tetragonal HgNiYSi₂ [I4̄m2] was studied in LAK, where its formation energy per atom equals -0.17 eV/atom.
hexagonal SnLaMg [P6₃/mmc] was studied in r²SCAN, where its ρλ along the c-axis equals 13.51 10⁻¹⁶ Ω m².
HfZr2SiC4 [P3m1] was studied in GGA-PBEsol, where its softest optical mode frequency at q = 0 (negative if unstable) equals 45.04 1/cm, its average lattice thermal conductivity at 300 K equals 28.30 W m-1 K-1, its phonon thermal conductivity κph in the plane normal to c at 300 K equals 37.47 W m-1 K-1 and its average κL at 300 K (isotopically pure) equals 30.24 W m-1 K-1.
Within HSE, tetragonal Mg₅S₄Te [I4̄m2] (+0.75% biaxial strain in the (001) plane) is found to have a unit cell dimension a of 4.167 Å, a unit cell dimension c of 28.45 Å, a crystal density of 2.537 g cm⁻³, a mean nearest-neighbour distance of 2.500 Å, a shortest Te nearest-neighbour distance of 2.735 Å and a longest Te bond length in the first coordination shell of 2.735 Å.
Within HSEsol, MnCo2Pb [Fm-3m] (remark: doubtful) is found to have a softest optical mode frequency at q = 0 (negative if unstable) of 147.8 1/cm.
Within GGA-PBEsol, ZnHg3S3Te [Pmn21] is found to have a formation energy per atom of -0.30 eV/atom.
tetragonal Zn₂Sr [I4₁/amd] was studied in MS1, where its mean atomic volume equals 25.4 A^3/atom. Measurements on Zn2Sr (Imma) find a volume of 24.28 Å³/atom (diffraction).
CrPt3 [Pm-3m] (on the lattice of CrAu3) was studied in PBEsol+DMFT, where its long-time d-shell moment in the paramagnet (maximum over sites) equals 4.170 μ_B and its largest unscreened (instantaneous) d-shell local moment equals 4.288 μ_B.
Within r²SCAN, tetragonal InTi₃ [P4/mmm] is found to have an electrical resistivity at 300 K of 36.2 uOhm cm.
Within r²SCAN, tetragonal Co₂IrNb [P4/mmm] (+1.6% biaxial strain in the (110) plane) is found to have a DOS within ~0.2 eV of EF of 0.641 states/eV per atom, an average electron speed at the Fermi level of 3.578 10⁵ m/s, a direction-averaged Drude plasma frequency of 4.583 eV, a ⟨ρλ⟩ (orientational average) of 11.09 10⁻¹⁶ Ω m², an elastic strain energy of 11.27 meV per atom and an average of the two in-plane principal stresses (tension taken as positive) of 8.602 GPa.
monoclinic AlGa₃NSbAs₂ [Pm] was studied in r²SCAN, where its crystal density equals 5.273 g cm⁻³, its mean nearest-neighbour distance equals 2.230 Å, its unit cell dimension a equals 6.377 Å, its b equals 3.817 Å, its unit cell dimension c equals 6.750 Å and its angle between the a and c axes of the conventional cell equals 90.57 deg.
Within r²SCAN, GaAlAsBi [P3m1] is found to have a K0 of 56 GPa.
tetragonal Rh₂RuZrB [P4/mmm] was studied in r²SCAN, where its ρλ along the c-axis equals 9.347 10⁻¹⁶ Ω m².
rhombohedral CuBaGe₂ [R3̄m] (on the lattice of BaPdGe2) was studied in WC, where its average electron speed at the Fermi level equals 5.718 10⁵ m/s.
Within r²SCAN, orthorhombic molybdenum monocarbide [Cmcm] is found to have a DOS within ~0.2 eV of EF of 0.481 states/eV per atom and an average electron speed at the Fermi level of 6.067 10⁵ m/s.
TiAgAl2 [P4mm] was studied in LAK, where its DOS within ~0.2 eV of EF equals 0.485 states/eV per atom and its average electron speed at the Fermi level equals 4.254 10⁵ m/s.